We ran DFT (LDA) on neutral O at an interstitial site in monoclinic Ag4SrGe2 (space group P2/m) (28-atom supercell) and found that its density of states within about 0.4 eV of the Fermi energy is 0.341 states/eV per atom.
When substitutional As on the S site (next to 1 Mn and 2 Nb) in a sheet of Mn2NbS6 (substitution level 1/18) is calculated with MS-B86bl, the density of states within about 0.4 eV of the Fermi energy is 0.317 states/eV per atom, the spin polarization around the Fermi energy is -56.52 % and the maximum local spin moment is 2.894 Bohr magnetons.
When rhombohedral SnLa8Sb3Te4 (space group R-3m) is calculated with MS1, the density of states within about 0.4 eV of the Fermi energy is 0.397 states/eV per atom.
We ran DFT-HSE06 on Pd2AuIn (space group P4/mmm) and found that its density of states within about 0.4 eV of the Fermi energy is 0.171 states/eV per atom.
When rhombohedral RuZn3CaO6 (space group R-3c) is calculated with DFT-PBEsol (remark: doubtful), the density of states within about 0.4 eV of the Fermi energy is 0.287 states/eV per atom.
When Ag substituting for Pt in Ba2PtZn3Ga4 (space group P-4m2) (1 in 4) is calculated with HSE12s, the density of states within about 0.4 eV of the Fermi energy is 0.441 states/eV per atom.
We ran DFT-r2SCAN on substitutional Pb on the Hf site in monoclinic NbZr5Hf2N8 (space group P2/m) (substitution level 1/4) and found that its density of states within about 0.4 eV of the Fermi energy is 0.296 states/eV per atom.
When substitutional Rb on the Sr site in orthorhombic CuSrO2 (doped with 12.5% rubidium) is calculated with DFT-PBEsol, the density of states within about 0.4 eV of the Fermi energy is 0.168 states/eV per atom.
We ran DFT-r2SCAN on C40 NbSi2 and found that its density of states within about 0.4 eV of the Fermi energy is 0.304 states/eV per atom.
When hexagonal Al3FeZr3Si2 (space group P-62m) is calculated with WC, the density of states within about 0.4 eV of the Fermi energy is 0.645 states/eV per atom.
When a neutral Fe monovacancy in cubic PdFe4Nb (space group F-43m) (24-atom supercell) is calculated with HISS, the density of states within about 0.4 eV of the Fermi energy is 0.393 states/eV per atom, the spin polarization around the Fermi energy is -1.65 %, the net spin magnetic moment per cell is 37.39 Bohr magnetons and the maximum local spin moment is 3.267 Bohr magnetons.
When Ca2Ni4CuGe3 (space group P-4m2) is calculated with DFT-HSE06, the density of states within about 0.4 eV of the Fermi energy is 0.472 states/eV per atom.
When corundum-type Ti2O3 (space group R-3c) is calculated with optB88-vdW, the density of states within about 0.4 eV of the Fermi energy is 0.590 states/eV per atom.
When MgV2O4 (space group I41/amd) is calculated with MS-B86bl (remark: not the ground state), the density of states within about 0.4 eV of the Fermi energy is 0.493 states/eV per atom, the spin polarization around the Fermi energy is 99.33 % and the maximum local spin moment is 1.859 Bohr magnetons. In experiments on it, the ordered moment is 0.7 μB (for V, neutron diffraction).
When Na substituting for Pt (site 1 of 2) in D024 TiPt3 (space group P63/mmc) (8.33% Na) is calculated with HSE12s (remark: doubtful: the average over energy may be far from the value at the Fermi level itself, and can even change the other way), the density of states within about 0.4 eV of the Fermi energy is 0.286 states/eV per atom.
When P substituting for C in UB2C (space group R-3m) (1 in 6) is calculated with DFT-PBEsol, the density of states within about 0.4 eV of the Fermi energy is 1.006 states/eV per atom, the spin polarization around the Fermi energy is 29.25 %, the net spin magnetic moment per cell is 8.115 Bohr magnetons and the maximum local spin moment is 1.192 Bohr magnetons.
We ran DFT-PBEsol on Sc4Nb4BiAs3 (space group Amm2) and found that its density of states within about 0.4 eV of the Fermi energy is 0.677 states/eV per atom and its enthalpy of mixing ΔH_mix from the I4/mmm end members ScNbBi and ScNbAs is 38.26 meV per atom.
When rhombohedral Al17Nb (space group R3m) is calculated with LAK, the density of states within about 0.4 eV of the Fermi energy is 0.385 states/eV per atom.
We ran DFT-r2SCAN on hexagonal Hf3SrN4 (space group P6_3/mmc) and found that its density of states within about 0.4 eV of the Fermi energy is 0.239 states/eV per atom.
We ran DFT-PBEsol on substitutional Cd on the Zn site in tetragonal ZnRh4Ge2 (space group P4/mmm) (substitution level 1/4) and found that its density of states within about 0.4 eV of the Fermi energy is 0.370 states/eV per atom.
We ran r²SCAN+SOC on substitutional Bi on the Sb site (5-fold site) in tetragonal Pd4MgSr2Sb3 (space group P-4m2) (doped with 16.7% bismuth) and found that its density of states within about 0.4 eV of the Fermi energy is 0.410 states/eV per atom.
We ran SOGGA on famatinite Cu3SbS4 (space group I-42m) and found that its density of states within about 0.4 eV of the Fermi energy is 0.284 states/eV per atom.
When substitutional Nb on the Ti site (site 3 of 3) in orthorhombic Ti5B6 (space group Cmmm) (substitution level 1/20) is calculated with DFT-PBEsol (remark: doubtful: the average over energy may be far from the value at the Fermi level itself, and can even change the other way), the density of states within about 0.4 eV of the Fermi energy is 0.459 states/eV per atom.
When monoclinic ordered Sn0.2Ge0.8 (space group Cm) is calculated with mBEEF, the density of states within about 0.4 eV of the Fermi energy is 0.031 states/eV per atom.